Simulation summary

Crystal & Space group & Case & Theory & Remark & Result & expt. \\
\hline
CrCo2Ge & P4/mmm & (110) biaxial strain, ε = +0.8% & OFR2 & - & calculated band gap 0.00 eV & - \\
Ti5N4 & R-3m & - & v2-sregTM & - & calculated band gap 0.00 eV & - \\
Ba2ScNbO6 & Amm2 & - & DFT (LDA) & doubtful & mean electron mass 1.04 electron masses & - \\
Sc3RhGaAl2SnGe & Ima2 & - & vdW-DF2 & doubtful: it includes the strain energy of another functional's geometry & energy relative to the Pm order 1.470 meV/atom & - \\
ZrWMn4 & F-43m & - & r2SCAN-L & - & energy of formation -0.01 eV per atom & - \\
ordered Ba0.5Sr0.5RuO3 & Imm2 & +1.5% axial strain along [001] at fixed cross-section & MS-PBEl & - & density of states within about 0.2 eV of the Fermi level 0.247 states/eV per atom; spin polarisation near the Fermi level -90.46 %; largest spin moment on one atom 1.378 μB & - \\
Ba3Y4O9 & R3 & (10-10) biaxial strain, ε = -1% & DFT (PBEsol) & - & calculated smallest direct gap 3.445 eV & unstrained Ba3Y4O9 (R3): band gap = 5.59 eV (powder, diffuse reflectance) \\
CaB4O7 & Cmcm & +1.2% biaxial strain in the (001) plane & hybrid DFT (HSE06) & - & calculated smallest direct gap 8.837 eV & - \\